HSE06 run on MgPt5 in Cmmm finished: formation enthalpy = -0.49 eV/atom
PBEsol run on Sr2Cu2TiSe5 in C2/m finished: formation enthalpy = -1.17 eV/atom
PBEsol run on Ag2CdSiTe4 in I-42m finished: formation enthalpy = -0.12 eV/atom
PET-OMat-S (machine-learned potential) run on Ti3Zn2Ge in P4/mmm finished: formation enthalpy = -0.28 eV/atom
PBEsol run on Ca5Au2O8 in I4/mmm finished: formation enthalpy = -2.12 eV/atom
HSE06 run on K2Sb2STe2Se in P1 finished: formation enthalpy = -0.66 eV/atom
revTPSS run on Cs2PbH4 in I4/mmm finished: formation enthalpy = 0.00 eV/atom
r2SCAN run on LiRbS in P42/mmc finished: formation enthalpy = -0.98 eV/atom
PBEsol run on K3MgCdBiO6 in C2 finished: formation enthalpy = -1.55 eV/atom
PBEsol+D3(BJ) run on Ag3As in Pmmn (remark: doubtful: it includes the strain energy of another functional's geometry) finished: formation enthalpy = 0.11 eV/atom
HSE06 run on MgZnSeS in Pna21 finished: formation enthalpy = -1.20 eV/atom
HSE06 run on MoNb in Fd-3m (remark: doubtful: it includes the strain energy of another functional's geometry) finished: formation enthalpy = -0.09 eV/atom
PBEsol run on CdHg3Se2Te2 in Cmm2 finished: formation enthalpy = -0.23 eV/atom
PBEsol run on Y2Rh3Si in R-3m finished: formation enthalpy = -0.98 eV/atom
r2SCAN run on MgAs2O6 in C2/m finished: formation enthalpy = -1.60 eV/atom
r2SCAN run on Ti4Bi2SbAs5 in Pm finished: formation enthalpy = -0.44 eV/atom
HSE06+D3(BJ) run on Hf2Sn2Se3S5 in Cm finished: formation enthalpy = -1.15 eV/atom
vdW-DF-cx run on Ti4CoCu3 in P4mm (remark: doubtful: it includes the strain energy of another functional's geometry) finished: formation enthalpy = -0.15 eV/atom
MACE-MPA-0 (machine-learned potential) run on K2BaTa2O7 in I4/mmm finished: formation enthalpy = -2.88 eV/atom
PET-OMat-S (machine-learned potential) run on Ag4BC in P4/mmm finished: formation enthalpy = 1.10 eV/atom
TPSS run on TiCu in Cmmm finished: formation enthalpy = -0.04 eV/atom [experiment: TiCu (P4/nmm): formation enthalpy = -22.2 kJ/mol (powder, calorimetry)]
PBEsol run on LaInSi in Pmmm finished: formation enthalpy = -0.55 eV/atom
HSE06 run on W3PN2 in R32 (remark: doubtful: it includes the strain energy of another functional's geometry) finished: formation enthalpy = 0.11 eV/atom
r2SCAN run on AlGaV2O8 in C2/m finished: formation enthalpy = -2.59 eV/atom
HSE06 run on Ca3SnPb2Te6 in C2/m finished: formation enthalpy = -1.12 eV/atom
MACE-MPA-0 (machine-learned potential) run on Au5Al in Cmmm finished: formation enthalpy = -0.15 eV/atom
OFR2 run on SrSi2 in R-3m finished: formation enthalpy = -0.40 eV/atom [experiment: SrSi2 (I41/amd): formation enthalpy = -120.9 kJ/mol (298 K, Knudsen effusion mass spectrometry and weight loss)]
PBEsol run on Heusler TiCo2Sn in Fm-3m finished: formation enthalpy = -0.43 eV/atom [experiment: formation enthalpy = -154 kJ/mol (powder, 298 K, high-temperature direct synthesis calorimetry)]
LDA run on Ca2PtH4 in I4/mmm finished: formation enthalpy = -0.76 eV/atom
r2SCAN run on ZrGeTe in P4/nmm (remark: doubtful: it includes the strain energy of another functional's geometry) finished: formation enthalpy = -0.88 eV/atom
RPA@r2SCAN run on WMo2Re in P4/mmm finished: formation enthalpy = 0.06 eV/atom
r2SCAN run on Fe2AlB2 MAB phase finished: formation enthalpy = -0.31 eV/atom